PBE0@PBE gives the (11$\bar{2}$0) face of LaLuO$_{3}$ (lanthanum lutetium oxide) (space group P3m1) (7.5-Å-thick slab) a theoretical VBM–CBM gap of 5.1 eV. In experiments on bulk LaLuO3 (perovskite, Pnma), the optical gap is 5.6 eV.

HSE predicts that the (10-10) surface of LiSbTe2 (space group P-3m1) (14.8 Å film) has a theoretical VBM–CBM gap of 1.2 eV.

GGA-PBEsol gives Sn$_{2}$Sb$_{2}$SeTe$_{4}$(010) surface (space group Cm) (12.2-Å-thick slab) a theoretical VBM–CBM gap of 0.3 eV.

GGA-PBEsol predicts that the (10-10) surface of Tl3InGa2C3 (space group P-62m) (10.7 Å film) has a theoretical VBM–CBM gap of 0.0 eV.

PBE0@PBE predicts that rock-salt barium sulphide has a theoretical VBM–CBM gap of 3.7 eV. Measurements on it find a band gap of 3.81 eV (an indirect gap, at an unstated temperature).

PBE+D3(BJ) gives an ultrathin sheet of BiSbTe$_{3}$ (space group R3m) (1 layer thick) a theoretical VBM–CBM gap of 0.8 eV.

HSE predicts that cubic strontium titanium oxide has a theoretical VBM–CBM gap of 3.3 eV. In the lab, it shows a band gap of 3.2 eV (bulk).

HSEsol predicts that GeBiSbTe4 (space group R3m, #160) has a theoretical VBM–CBM gap of 0.6 eV. Experimentally, GeBiSbTe4 (trigonal, R-3m) has a band gap of 0.2 eV.

PW91 predicts that TiAl4 (space group R-3m) has a theoretical VBM–CBM gap of 0.0 eV.

WC predicts that L10 AuCu(110) surface (space group P4/mmm) (8.0-Å-thick slab) has a theoretical VBM–CBM gap of 0.0 eV.

HSE06@PBE predicts that RbBSe$_{3}$(001) surface (space group P2$_{1}$/c) (11.9-Å-thick slab) has a theoretical VBM–CBM gap of 2.5 eV.

HSE06@PBE gives α-germanium monotelluride(11$\bar{2}$0) surface (10.4-Å-thick slab) a theoretical VBM–CBM gap of 0.9 eV. In experiments on bulk GeTe (distorted rock salt, R3m), the band gap is 0.6 eV.

HSE06@PBE gives an ultrathin sheet of monoclinic indium(II) selenide (1 layer thick) a theoretical VBM–CBM gap of 2.4 eV. In the lab, InSe (R3m) shows a band gap of 1.55 eV (nanostructure, 4 layers, 300 K, Photoluminescence).

PBE+D3(BJ) gives an ultrathin sheet of ordered In$_{0.5}$Ga$_{0.5}$Se (space group Pm) (2 ML) a theoretical VBM–CBM gap of 1.2 eV.

r2SCAN+D3(BJ) predicts that an ultrathin sheet of ordered GaTe$_{0.5}$Se$_{0.5}$ (space group P$\bar{3}$m1) (2 ML) has a theoretical VBM–CBM gap of 1.5 eV. Experiment gives GaTe0.5Se0.5 (alloy, monoclinic, C2/m) a band gap of 1.8 eV (nanostructure, photoluminescence).

GGA-PBEsol gives wurtzite Si$_{0.5}$Ge$_{0.5}$(11$\bar{2}$0) surface (space group P6$_{3}$mc) (slab thickness 3.9 Å, H-passivated) a theoretical VBM–CBM gap of 2.9 eV. Experimentally, Si0.5Ge0.5 (alloy, amorphous) has an optical gap of 1.43 eV (film, hydrogenated a-Si,Ge:H, about 50 at.% Ge, magnetron sputtered, Tauc plot).

optB88-vdW gives MnFe$_{2}$Pd$_{3}$Ni$_{6}$ (space group Pm) a theoretical VBM–CBM gap of 0.0 eV.

HSE06@PBE predicts that InGa$_{2}$P$_{3}$(010) surface (space group Imm2) (11.8-Å-thick slab) has a theoretical VBM–CBM gap of 1.5 eV.

r2SCAN+rVV10 predicts that a sheet of BiSbSeTe2 (space group C2/m) (2 layers) has a theoretical VBM–CBM gap of 0.6 eV.

GGA-PBEsol predicts that HfNbC$_{2}$(11$\bar{2}$0) surface (space group R$\bar{3}$m) (8.0-Å-thick slab) has a theoretical VBM–CBM gap of 0.0 eV.

HSE06@PBE predicts that CsRbPtCl$_{6}$(110) surface (space group F$\bar{4}$3m) (7.4-Å-thick slab) has a theoretical VBM–CBM gap of 3.6 eV.

PBEsol+D3 predicts that Mg$_{2}$CdZnO$_{4}$ (space group P3m1) has a theoretical VBM–CBM gap of 0.7 eV.

GGA-PBEsol gives zinc-blende mercuric selenide(110) surface (space group F$\bar{4}$3m) (6.7-Å-thick slab) a theoretical VBM–CBM gap of 0.6 eV. In experiments on bulk HgSe (F-43m), the band gap is 0.0 eV (zero-gap material).

revPBE+D3(BJ) gives CdInAlO$_{4}$ (space group Imma) a theoretical VBM–CBM gap of 1.5 eV.

GGA-PBEsol gives beta-NaFeO2-type zinc germanium dinitride(100) surface (13.6-Å-thick slab) a theoretical VBM–CBM gap of 1.1 eV. When bulk ZnGeN2 (Pna21) is measured, the band gap is 3.2 eV.

HSE06@PBE predicts that the (11$\bar{2}$0) face of Cs$_{2}$O (cesium monoxide) (space group R$\bar{3}$m) (8.5-Å-thick slab) has a theoretical VBM–CBM gap of 1.9 eV. Measurements on bulk Cs2O (R-3m) find a band gap of 2.0 eV.

GGA-PBE predicts that the (10-10) surface of cinnabar-type CdTe (space group P3221) (9.3 Å film) has a theoretical VBM–CBM gap of 0.6 eV. Experimentally, bulk CdTe (phase not stated) has a band gap of 1.44 eV (298 K, one of two polymorphs).

BLYP predicts that K$_{4}$MnZnTe$_{4}$ (space group I222) has a theoretical VBM–CBM gap of 1.4 eV.

GGA-PBE predicts that a (001) thin film of Cu (copper) (thickness ≈ 7 Å, Sb substituted for the outermost Cu) has a theoretical VBM–CBM gap of 0.0 eV.

HSE03 predicts that SnGeSiN$_{4}$ (space group P2$_{1}$/m) has a theoretical VBM–CBM gap of 3.0 eV.

HSE06@PBE gives PtP2SnSe6 (space group C2) a theoretical VBM–CBM gap of 1.1 eV.

HSE06@PBE gives a sheet of Ge2SSe (space group Pmc21) (1 layer) a theoretical VBM–CBM gap of 1.8 eV. Measurements on bulk Ge2SSe (alloy, Pnma) find a band gap of 1.28 eV (optical absorption).